DFT results

1. AlBNAs (R3m): WC (remark: doubtful: it includes the strain energy of another functional's geometry) formation energy -0.59 eV/atom
2. Sc3Ir2Cu (Cmmm): PBEsol lowest optical phonon at the zone centre (negative if imaginary) 48.73 cm⁻¹, electron-phonon coupling constant λ 0.304, electrons' mean free path at 300 K 9.813 nm
3. Mg5S4Te (I-4m2): SevenNet-0 (machine-learned potential) (remark: without LO-TO splitting) highest zone-center phonon 340 cm-1
4. SnPb3O (Pm-3m): HSE06 volume 25.5 Å³/atom
5. Cu (Fm-3m): SCAN density of states within about 0.2 eV of the Fermi level 0.285 states/eV per atom, mean Fermi velocity 11.43 10⁵ m/s
6. InSc2YN4 (Cmmm), (001) in-plane biaxial strain of +0.5%: HSE06 computed smallest direct gap 1.859 eV, energy relative to the unstrained cell 0.716 meV/atom, mean in-plane stress, positive in tension 2.089 GPa
7. ZnCd2MgSe4 (R3m): HSE03 lowest optical phonon at the zone centre (negative if imaginary) 30.57 cm⁻¹
8. spinel V2MgO4, ε_[001] = +1.6%, uniaxial: LDA (remark: not the ground state) density of states within about 0.4 eV of the Fermi level 0.719 states/eV per atom, spin polarisation near the Fermi level 56.23 %, largest spin moment on one atom 1.343 μB [measured: V2MgO4 (Fd-3m): ordered moment = 0.47 μB (for V, the component along c, at a low temperature, by neutron diffraction, on a single crystal)]